First-principles data

With r2SCAN+rVV10, we obtain for Rb<sub>2</sub>HgSe in Fm-3m, #225 a magnetic moment per atom of 0.00 μB per atom.
With DFT-r2SCAN, we obtain for Mg<sub>3</sub>Zn<sub>16</sub>AlO(OH)<sub>20</sub>F<sub>19</sub> in P1, #1 a volume of 8.8 Å^3/atom.
Calculations on BeThPO<sub>4</sub>N in P2<sub>1</sub>/c, #14 (ion: Cu, by: interstitial, directions: 1) with a search for hops corrected in HSE06 (with a learned potential, which alone relaxed some or all structures) yield a HSE06-calculated migration energy E<sub>m</sub> of Cu_i along the easiest route of 3.51 eV.
With DFT-r2SCAN, we obtain for NaLaTi2O6 in R3 a ΔE vs. competing phases of 23 meV atom⁻¹.
Experiment gives Li2CdSnS4 (Pmn21) a band gap of 3.26 eV (powder, diffuse reflectance). Calculations on Li<sub>2</sub>CdSnS<sub>4</sub> in C222<sub>1</sub>, #20 with DFT-HSE06 yield a theoretical band-gap energy of 3.18 eV.
With DFT-r2SCAN, we obtain for the (1 1 0) surface of PtAs<sub>2</sub> (platinum diarsenide) in Pa-3, #205 a γ<sub>surf</sub> of 1.52 J/m².
With DFT-PBEsol, we obtain for PaAs in Fm-3m a G of 57 GPa and a Young's modulus of 148 GPa.
Calculations on LiCa2IBr2ClF in P-1 with r2SCAN+rVV10 yield a volume of 30.5 Å^3/atom.
Calculations on the (010) surface of Sr2CaNiCu2 in Cmcm (no spin) with DFT-r2SCAN yield a γ<sub>surf</sub> of 0.37 J/m².
With DFT-HSE06, we obtain for LiCu<sub>2</sub>SbO<sub>4</sub> in C2/c, #15 a theoretical band-gap energy of 1.91 eV.
Calculations on SrLaIn2As3 in P3m1 with r2SCAN+rVV10 yield a formation energy per atom of -1.06 eV atom⁻¹.
Calculations on Cu<sub>21</sub>Mn<sub>3</sub>Si<sub>3</sub>O<sub>12</sub>(PO<sub>4</sub>)<sub>5</sub> in P1, #1 with DFT-HSE06 yield a theoretical band-gap energy of 1.75 eV.
Calculations on Bi5Ir3Mo12O48 in R3 with DFT-r2SCAN yield a G of 13 GPa and a Young's modulus of 34 GPa.
With r2SCAN+rVV10, we obtain for TlIn<sub>2</sub>F<sub>7</sub> in Imm2, #44 a formation energy per atom of -2.70 eV atom⁻¹.
Calculations on Zn2NiO4 in C2/m with DFT-HSE06 yield a theoretical lowest direct bandgap of 1.69 eV.
Calculations on the (3-1-21) surface of (SF<sub>6</sub>)(F<sub>2</sub>) in R-3, #148 with r2SCAN+rVV10 yield a γ<sub>surf</sub> of 0.09 J/m².
Calculations on Ag<sub>3</sub>NbSe<sub>2</sub>S<sub>2</sub> in F-43m, #216 with DFT-HSE06 yield a theoretical band-gap energy of 2.37 eV.
With DFT-r2SCAN, we obtain for the (1 1 2) surface of Mg<sub>27</sub>Cd<sub>8</sub>SnTe<sub>36</sub> in P-4m2, #115 a γ<sub>surf</sub> of 0.46 J/m².
With r2SCAN+rVV10, we obtain for NiGa<sub>2</sub>Se<sub>4</sub> in P-3m1, #164 an exfoliation energy (E<sub>exf</sub>) of 16.4 meV Å⁻².
With DFT-HSE06, we obtain for Ba<sub>2</sub>O(N<sub>3</sub>)F in C2/c, #15 a theoretical lowest direct bandgap of 5.12 eV.
Calculations on PbSn<sub>3</sub>O<sub>8</sub> in C2/c, #15 with DFT-HSE06 yield a theoretical lowest direct bandgap of 2.22 eV.
Calculations on Ba3Sn2O7 in I4/mmm with DFT-r2SCAN yield a theoretical lowest direct bandgap of 2.95 eV.
Calculations on LiNb<sub>6</sub>Sb<sub>4</sub>Te<sub>10</sub> in I-43m, #217 with DFT-r2SCAN yield a volume of 23.4 Å^3/atom.
With DFT-r2SCAN, we obtain for La<sub>2</sub>Tm<sub>3</sub>Ru<sub>2</sub> in P-1, #2 a formation energy per atom of -0.36 eV atom⁻¹.
With DFT-r2SCAN, we obtain for CsSc<sub>12</sub>Se<sub>15</sub> in P-62m, #189 a ρ<sub>calc</sub> of 4.32 g/cm³, a ΔE vs. competing phases of 41 meV atom⁻¹, a cohesive energy (E<sub>coh</sub>) of 4.98 eV atom⁻¹ and a DOS at E<sub>F</sub> of 0.32 per eV per atom.
Calculations on Ni<sub>2</sub>ZrSb in Fm-3m, #225 with DFT-r2SCAN yield a theoretical band-gap energy of 0.00 eV.
Calculations on Na<sub>3</sub>Er<sub>2</sub>IrS<sub>6</sub> in C2/m, #12 with DFT-HSE06 (remark: 4f levels left out) yield a theoretical band-gap energy of 2.92 eV.
Calculations on La<sub>2</sub>Bi<sub>3</sub>Ga<sub>3</sub>O<sub>12</sub> in P6<sub>3</sub>, #173 with DFT-HSE06 yield a theoretical band-gap energy of 4.41 eV.
Calculations on the (1 1 1) surface of BaIrAs<sub>2</sub> in C2/m, #12 with DFT-r2SCAN yield a vacuum work function of 3.67 eV.
Calculations on MgZrRh2 in Fm-3m with DFT-r2SCAN yield a weighted surface energy of the Wulff shape of 1.96 J/m², a flatness of the equilibrium crystal shape of 1, an elongation of the Wulff shape of 1, a Wulff shape sphericity Ψ of 0.95 and a 5 nm particle formation energy of -0.600 eV atom⁻¹.
With NEVPT2, we obtain for Mg3Ga2Te4O18 in R32 a d–d excitation energy to the ³T_2(F) state of nickel(II) of 0.70 eV, a Ni²⁺ ³A_2 → ³T_1(F) transition energy of 1.26 eV and a Ni(II) ³T1(P) d–d band energy of 3.00 eV.
With DFT-r2SCAN, we obtain for TiMo<sub>3</sub>C<sub>4</sub> in Pm, #6 a ρ<sub>calc</sub> of 7.72 g/cm³, a ΔE vs. competing phases of 130 meV atom⁻¹, a cohesive energy (E<sub>coh</sub>) of 6.78 eV atom⁻¹ and a DOS at E<sub>F</sub> of 0.39 per eV per atom.